Calculated properties

Q: What does DFT-PBEsol give for tetragonal CaLaCo₄Ge₄ (P4/mmm, No. 123)?
A: The volume is 16.1 Å³ per atom.

Task: estimate the DFT-PBEsol result for TiV3O8 (Immm).
Answer: volume 9.8 Å³ per atom

Task: estimate the SOGGA11 result for monoclinic Be₂Si₂As₃P (Pm, No. 6).
Answer: volume 18.3 Å³ per atom

Q: What does DFT-PBEsol give for trigonal CdHgSSe (P3m1, No. 156)?
A: The volume is 26.7 Å³ per atom.

Task: estimate the DFT-PBEsol result for tetragonal Rb₂NbCl₄Br₂ (I4/mmm, No. 139).
Answer: volume 28.8 Å³ per atom

Q: What does DFT (r2SCAN) give for orthorhombic Mn₃Ga₂Al (Cmmm, No. 65)?
A: The volume is 13.5 Å³ per atom.

In the lab, NpSb (Fm-3m) shows a volume of 30.58 Å³/atom (diffraction).
Task: estimate the hybrid DFT (HSE06) result for cubic neptunium monoantimonide (Fm3̄m, No. 225).
Answer: volume 30.2 Å³ per atom

Task: estimate the DFT (r2SCAN) result for orthorhombic MgZn₄Se₄Te (Imm2, No. 44).
Answer: volume 24.6 Å³ per atom